Calculated properties

BaAg2GeSi [Fmm2, orthorhombic] / MS1 / calculated band-gap energy 0.0 eV
SrAl2Te2Se2 [Pnc2, orthorhombic] / HSE06 hybrid DFT / calculated direct band gap 3.089 eV
InGa2Al3As6 [P3m1, trigonal], biaxial ε∥ = +1.5%, (0001) plane / PET-OMAD-S+D3(BJ) (machine-learned potential) (remark: without LO-TO splitting) / highest optical phonon frequency at Γ 368 cm^-1
CsNa2LaCl6 [R3, rhombohedral] / PET-OMat-S (machine-learned potential) / minimum optical phonon frequency ω_min at the Γ point (imaginary modes negative) 41.10 cm^-1
AuNiSb [F-43m, cubic] / HSE06 hybrid DFT / calculated band-gap energy 0.0 eV
MgP3 [R-3m, rhombohedral], with the lattice vectors of AlP3 / r2SCAN meta-GGA / density of states within about 0.2 eV of the Fermi energy 0.323 states/eV per atom
PbSc2S4 [R-3m, rhombohedral] / DFT-LDA / formation enthalpy -1.6 eV/atom
Cu2CdSnTe4 [I-42m] / WC (remark: doubtful: it includes the strain energy of another functional's geometry) / formation enthalpy -0.2 eV/atom
SnPt3S8 [P-3m1, trigonal] / r2SCAN+D3(BJ) / minimum optical phonon frequency ω_min at the Γ point (imaginary modes negative) 22.74 cm^-1
Cd3PBrI2 [Pm], -1.5% uniaxial strain along [010] / GGA-PBEsol / strain energy per atom 0.854 meV atom⁻¹ / σ (uniaxial, tension positive) -0.531 GPa
tantalum digermanide [P6422, hexagonal], with the lattice vectors of TaSi2 / GGA-PBEsol / minimum optical phonon frequency ω_min at the Γ point (imaginary modes negative) 85.77 cm^-1
SrZrN2 [R-3m, rhombohedral], biaxial ε∥ = +1.2%, (0001) plane / vdW-DF2 / V/N 16 Å³ per atom
IrCu2 [C2/m, monoclinic] / GGA-PBEsol (remark: without LO-TO splitting) / highest optical phonon frequency at Γ 252 cm^-1
lanthanum tantalate [I41/amd, tetragonal] / r2SCAN meta-GGA / V/N 17 Å³ per atom; vs measured: LaTaO4 (Cmc21): volume 13.72 Å³/atom (diffraction)
Hf3C2N [I4/mmm, tetragonal] / GGA-PBEsol / orientationally averaged unscreened plasma frequency 5.676 eV / ħω_p,ab 5.731 eV / bare c-axis plasma frequency ωp,c 5.567 eV / bulk resistivity × MFP, directional mean 13.26 10⁻¹⁶ Ω m² / basal-plane resistivity scaling figure of merit (ρ0λ) 12.98 10⁻¹⁶ Ω m² / c-axis resistivity scaling figure of merit (ρ0λ) 13.85 10⁻¹⁶ Ω m²
Na2GeN2 [I4/mmm, tetragonal], biaxial ε∥ = +0.75%, (100) plane / HSE06 hybrid DFT / lattice constant c 12.59 Å / volumetric mass density 2.912 g/cc / mean nearest-neighbour (NN) spacing 1.987 Å / shortest Ge nearest-neighbour distance 1.685 Å / d_max from Ge to its first coordination shell 1.685 Å / lattice strain Δd/d0 of the (100) planes -0.305 %